monoclinic SrLi₂GeS₃Se [Cm] (constrained to the Li₂BaGeS₃Se lattice) was studied in B1WC, where its calculated Eg^dir equals 3.081 eV.
Within vdW-DF3-opt2, hexagonal AgBaSb [P6̄m2] (remark: doubtful: the gap is so narrow that the bands may be crossed or inverted) is found to have a calculated Eg^dir of 0.223 eV.
Within SCAN+rVV10, TlYbS2 [P63/mmc] (on the lattice of CsYbS2) (remark: 4f levels left out) is found to have a calculated Eg^dir of 2.367 eV.
Within GGA-PBEsol, monoclinic MoSeTe [Cm] is found to have a calculated Eg^dir of 0.858 eV.
Within GGA-PBEsol, tetragonal ordered Sn₀.₅Ge₀.₅Se₂ [P4̄2c] is found to have a calculated Eg^dir of 0.280 eV.
Within HSE, monoclinic SnAlBa₂As [P2₁/m] (constrained to the Ba₂GaSnAs lattice) is found to have a calculated Eg^dir of 0.799 eV.
C6H5ClN2 [P-1] (at 6 GPa) was studied in HISS, where its calculated Eg^dir equals 3.690 eV.
Within r2SCANh, rhombohedral Zr₃TiS₆Se₂ [R3̄m] is found to have a calculated Eg^dir of 0.619 eV.
monoclinic SnZnY₂O₆ [C2/m] (under an applied pressure of 5 GPa) was studied in HSE, where its calculated Eg^dir equals 4.601 eV and its median optical excitation energy equals 10.44 eV.
Within HSE, trigonal Hg₂Cd₂SeTe₃ [P3m1] is found to have a calculated Eg^dir of 0.327 eV.
Within SOGGA11-X, orthorhombic Zn₃PbS₂Se₂ [Cmm2] is found to have a calculated Eg^dir of 4.309 eV.
Within r2SCAN+D3(BJ), TiSnPtSe6 [P3m1] (-1% uniaxial strain along [1-100]) (remark: doubtful: the gap is so narrow that the bands may be crossed or inverted) is found to have a calculated Eg^dir of 0.270 eV.
Within MVS, tetragonal CO₂ (carbon dioxide) [P4₂/mnm] is found to have a calculated Eg^dir of 8.220 eV.
tetragonal Cu₂NaSbS₄ [I4̄2m] was studied in N12, where its calculated Eg^dir equals 0.681 eV.
Within GGA-PBEsol, stannite Cu2ZnSiS4 [I-42m] (-1.6% biaxial strain in the (110) plane) is found to have a calculated Eg^dir of 1.233 eV. In experiments on unstrained Cu2ZnSiS4 (wurtz-stannite, Pmn21), the smallest direct gap is 3.39 eV (single crystal, E perpendicular to c, extrapolated to 0 K, piezoreflectance).
triclinic C₄H₁₀Se [P1] was studied in HSE06+D3(BJ), where its calculated Eg^dir equals 4.750 eV.
Within HISS, monoclinic C₄H₆N₆O₃ [C2/c] (biaxially strained by +1.2% in the (001) plane) is found to have a calculated Eg^dir of 4.052 eV.
Within HSE, NiAs-type magnesium telluride ([11̄00] axis strained uniaxially by -1%) is found to have a calculated Eg^dir of 2.823 eV, a directionally averaged hole effective mass (harmonic mean) of 0.317 m_e, an E(ε) − E(0) of 0.305 meV/atom and a uniaxial stress σ (positive in tension) of -0.644 GPa. Measurements on unstrained MgTe (F-43m) find a band gap of 3.5 eV (quoted in the Experimental column of Table 1).
tetragonal Ag₅F₄I [I4/m] (constrained to the Ag₅F₄Br lattice) was studied in HSE, where its calculated Eg^dir equals 2.053 eV and its median optical excitation energy equals 6.789 eV.
C5Cl3MnO5Sn [P21/c] (+1% biaxial strain in the (001) plane) was studied in rVV10, where its calculated Eg^dir equals 3.073 eV.
Within r²SCAN, tetragonal Ir₅Ta₄As₅ [I4̄] is found to have a calculated Eg^dir of 0.967 eV.
Within HSE, hexagonal PbNaSb [P6₃mc] (remark: doubtful: the gap is so narrow that the bands may be crossed or inverted) is found to have a calculated Eg^dir of 1.030 eV.
orthorhombic AgNCO [Cmcm] was studied in DD-r2SCANH+SOC, where its calculated Eg^dir equals 4.352 eV.
Within GGA-PBEsol, tetragonal ordered Hf₀.₅Zr₀.₅O₂ [P4̄m2] (biaxially strained by +2.4% in the (001) plane) is found to have a calculated Eg^dir of 3.797 eV.